Calculated properties

PBE0 gives wurtzite ZnTe a calculated lowest direct bandgap of 2.852 eV. In the lab, ZnTe (P63mc) shows a band gap of 2.3 eV (nanostructure, micro-photoluminescence of single nanowires at room temperature).